At the PBE+D3(BJ) level, LiCuHf2Se5 in Cmcm shows a computed direct band gap of 0.378 eV.

At the HSE06@PBE level, the (10-10) In5GaP6 surface in P31m (12.5 Å thick) shows a computed direct band gap of 1.800 eV.

At the hybrid DFT (HSE06) level, the (11-20) ordered Ga0.5Al0.5N surface in R3m (9.4 Å thick) shows a computed direct band gap of 3.404 eV.

According to HSE06@PBE, ordered WSe1.5S0.5 in Cm has a computed direct band gap of 1.782 eV.

At the DFT (PBE) level, ordered CuCl0.5I0.5 in Pmc21 shows a computed direct band gap of 0.805 eV.

According to DFT-LDA, a sheet of orthorhombic GeS in Pnma (1 layer) has a computed direct band gap of 1.683 eV. In experiments on bulk GeS (Pnma), the smallest direct gap is 1.6 eV (single crystal, room-temperature absorption).

At the DFT (PBEsol) level, the (010) surface of InAlP2 in Cm (6.0 Å film) shows a computed direct band gap of 1.232 eV. Experiment gives Al0.5In0.5P (alloy, F-43m) a smallest direct gap of 2.61 eV (film, 6e+17 carriers per cm³, p-type cladding layer in laser structure, photoreflectance).

According to HSE06@PBE, a 2D form of ordered SnS1.5Se0.5 in Cm (2 monolayers) has a computed direct band gap of 1.827 eV.

According to revPBE+D3(BJ), a 2D form of MgPb3I8 in P2/m (1 monolayer) has a computed direct band gap of 2.909 eV.

At the HSE06@PBE level, GaAlSb2 in R3m shows a computed direct band gap of 0.929 eV.

According to rSCAN, a 2D form of ordered In0.5Ga0.5S0.5Se0.5 in R3m (1 monolayer) has a computed direct band gap of 1.766 eV.

At the DFT (PBE) level, the (010) surface of Al3PAsSb in Cm (4.1 Å film) shows a computed direct band gap of 1.988 eV.

At the r²SCAN+rVV10 level, ordered SnS0.5SeTe0.5 in Pm (remark: doubtful: the gap is so narrow that the bands may be crossed or inverted) shows a computed direct band gap of 0.336 eV.

At the HSE06@PBE level, a 2D form of α-germanium selenide (4 monolayers) shows a computed direct band gap of 1.502 eV. In experiments on GeSe (Pnma), the smallest direct gap is 1.52 eV (nanostructure, 4 layers, diffuse reflectance).

According to DFT (PBE), the (110) surface of HfSiO4 in F-43m (11.7 Å film) has a computed direct band gap of 0.761 eV.

According to HSE06@PBE, a 2D form of 1T-hafnium disulfide (4 monolayers) has a computed direct band gap of 2.882 eV.